DFT results

3R-ZrCl2 (R3m) by revPBE (remark: it relaxed far from the starting structure) => mean atomic volume 30.0 Å³ per atom; vs measured: volume = 21.33 Å³/atom (diffraction)